Calculated properties

Task: estimate the DFT (PBEsol) result for HfGaGe [Imma, no. 74].
Answer: bulk modulus 97 GPa

Task: estimate the r2SCAN meta-GGA result for MgTlO6Br [P312, no. 149] (keeping the MgTlO6I lattice) (remark: without LO-TO splitting).
Answer: top optical phonon 598 cm⁻¹

Q: What does TASK give for ordered Zr0.75Ti0.25S2 [R-3m, no. 166]?
A: The theoretical band gap is 1.13 eV.

Task: estimate the RS-DDH result for Ruddlesden–Popper Sr3Ti2O7 (shear strain of +1.5% between the [100] and [001] directions).
Answer: theoretical smallest direct gap 4.077 eV

Q: What does r2SCAN meta-GGA give for Ti2MoGeSi5 [C2, no. 5]?
A: The energy of formation is -0.46 eV per atom.

Q: What does BLYP give for Mg2ZrCu [I4/mmm]?
A: The theoretical band gap is 0.00 eV.

Q: What does MACE-MPA-0 (machine-learned potential) give for YZn2Ge2 [P-3m1, no. 164]?
A: The lowest optical phonon at the zone centre (negative if imaginary) is 62.66 cm⁻¹.

Task: estimate the DFT (PBEsol) result for RbAgBr2 [R-3m, no. 166].
Answer: energy of formation -1.07 eV per atom

Task: estimate the optB86b-vdW result for KSeO2F [P21/m] (+1.6% uniaxial strain along [100], other dimensions held).
Answer: theoretical band gap 3.79 eV

Q: What does vdW-DF2 give for KHBr2 [R-3m, no. 166] (keeping the KHCl2 lattice) (remark: without LO-TO splitting)?
A: The top optical phonon is 1059 cm⁻¹.

Q: What does BEEF-vdW give for Ga4In2PSb5 [P3m1] (remark: without LO-TO splitting)?
A: The top optical phonon is 317 cm⁻¹.

Task: estimate the r2SCAN meta-GGA result for W2IrCo [P4/mmm, no. 123].
Answer: resistivity from phonons at 300 K (in the basal plane) 9.522 μΩ cm, resistivity from phonons at 300 K (along c) 13.95 μΩ cm, electron-phonon coupling constant λ 0.332 and electrons' mean free path at 300 K 9.151 nm

Task: estimate the r2SCAN meta-GGA result for CsRbYInO4 [P2/m].
Answer: mean electron mass 0.34 electron masses

Task: estimate the DFT (PBEsol) result for LuPtSi [Pnma, no. 62] (keeping the HfPtSi lattice).
Answer: density of states within about 0.4 eV of the Fermi level 0.503 states/eV per atom

Task: estimate the PBEsol+SOC result for rock-salt HfN [Fm-3m] (+1.2% uniaxial strain along [111]).
Answer: volume 11.4 Å³ per atom
In experiments on unstrained HfN (Fm-3m), the volume is 11.53 Å³/atom (diffraction).

Task: estimate the DFT (PBEsol) result for CdSb2 [P43212] (remark: without LO-TO splitting).
Answer: top optical phonon 182 cm⁻¹